Ca3Cu3(AsO4)4 (P21/c): calculated and measured properties

Volume: calculated: r2SCAN meta-GGA 13.2 Å³/atom; r2SCAN+U 13.25 Å³/atom | lab: 12.87 Å³/atom (diffraction)